Computed values

Calculations on orthorhombic TlCuZrTe$_3$ [Cmcm] with mBJ yield a calculated mBJ band gap of 0.00 eV.
With mBJ, we obtain for chalcopyrite cadmium silicon arsenide a calculated mBJ band gap of 1.52 eV. Measurements on CdSiAs2 (I-42d) find a band gap of 1.6 eV.